Computed values

* ordered PdIn0.5Ga0.5 in #123: HSE06 hybrid DFT (remark: without LO-TO splitting) highest phonon wavenumber at q = 0 (without LO–TO splitting) 173 cm^-1
* Al2C3N6 in R-3c: r2SCAN meta-GGA (remark: without LO-TO splitting) highest phonon wavenumber at q = 0 (without LO–TO splitting) 2319 cm^-1
* Rh2Zr2AsP in #115: r2SCAN meta-GGA (remark: without LO-TO splitting) highest phonon wavenumber at q = 0 (without LO–TO splitting) 279 cm^-1
* K4HClBr2 in P2/m: PET-MAD-S 1.6 (machine-learned potential) (remark: without LO-TO splitting) highest phonon wavenumber at q = 0 (without LO–TO splitting) 480 cm^-1
* CuCa2O3 in #71: vdW-DF-cx (remark: without LO-TO splitting) highest phonon wavenumber at q = 0 (without LO–TO splitting) 667 cm^-1 [lab value: highest zone-centre phonon = 670 cm⁻¹ (powder, FTIR transmission)]
* Cd4CsP2As in #123: MACE-MPA-0 (machine-learned potential) (remark: without LO-TO splitting) highest phonon wavenumber at q = 0 (without LO–TO splitting) 236 cm^-1
* RhRb3H6 in #225, under uniaxial strain of -2.4% in the [110] direction: r2SCAN meta-GGA (remark: without LO-TO splitting) highest phonon wavenumber at q = 0 (without LO–TO splitting) 1947 cm^-1
* In2AgAuPd in #156, at the lattice parameters of NiAuAgIn2: r2SCAN meta-GGA (remark: without LO-TO splitting) highest phonon wavenumber at q = 0 (without LO–TO splitting) 193 cm^-1
* ordered Hg0.75Zn0.25Te in #6, under uniaxial strain of -3.6% in the [100] direction: GAM (remark: without LO-TO splitting) highest phonon wavenumber at q = 0 (without LO–TO splitting) 149 cm^-1
* CdSr2Ba in #139, at the lattice parameters of BaSr2Zn: PET-OMat-S (machine-learned potential) (remark: without LO-TO splitting) highest phonon wavenumber at q = 0 (without LO–TO splitting) 105 cm^-1
* alpha-IrV, under uniaxial strain of -1.2% in the [010] direction: HSE06 hybrid DFT (remark: without LO-TO splitting) highest phonon wavenumber at q = 0 (without LO–TO splitting) 395 cm^-1
* SrBi2O4 in C2/m, -0.75% biaxial strain in the (100) plane: PET-OMAD-S+D3(BJ) (machine-learned potential) (remark: without LO-TO splitting) highest phonon wavenumber at q = 0 (without LO–TO splitting) 649 cm^-1